Calculated properties

- monoclinic Ta2Ti4C5 (10-1) surface [C2/m, monoclinic]: r2SCAN meta-GGA work function 3.76 eV
- cubic Tl4Pt4K3 [I-43m, cubic]: r2SCAN+rVV10 volume 26.4 Å³ per atom
- orthorhombic Ir5Ru [Cmmm, orthorhombic]: r2SCAN meta-GGA shear modulus 245 GPa, Young's modulus 604 GPa
- orthorhombic MnV6Ge [Pmna, orthorhombic]: r2SCAN meta-GGA largest atomic moment 2.27 μB, magnetisation 0.03 T, size of the spin polarisation at Fermi level 28 %, lead of parallel spins over the best other order 21 meV per magnetic atom
- TaRhP [Pnma], (210) surface: r2SCAN meta-GGA work function 4.47 eV
- hexagonal Hf5Si3N [P63/mcm, hexagonal], interstitial P: r2SCAN meta-GGA change of the cell's net moment with one P atom added 0.00 μB
- cubic MgLa3O (211) surface [Pm-3m, cubic]: r2SCAN+rVV10 surface energy 1.13 J/m²
- trigonal AlCo2Si2 [P-3m1, trigonal]: r2SCAN meta-GGA density 5.56 g/cm³, energy above competing phases 31 meV/atom, cohesive energy 4.92 eV/atom, states at Fermi level 0.28 per eV per atom
- hexagonal KHgNO3Cl2 [P63/mmc, hexagonal]: HSE06 hybrid DFT theoretical band gap 4.90 eV
- ZrNiZn4 [Pmma], (001) surface: RPBE (remark: on the Ni side of (001), C next to Ni and Zr, O to Zr) barrier to splitting adsorbed CO2 in RPBE 0.91 eV, transition-state energy for splitting CO2 in RPBE -0.30 eV
- tetragonal InAu5Si (102) surface [P4/mmm, tetragonal]: r2SCAN meta-GGA (remark: perhaps lowered by a distortion) surface energy 0.67 J/m²
- tetragonal CuKO [I4/mmm, tetragonal]: r2SCAN meta-GGA volume 19.5 Å³ per atom [lab value: volume = 19.82 Å³/atom (diffraction)]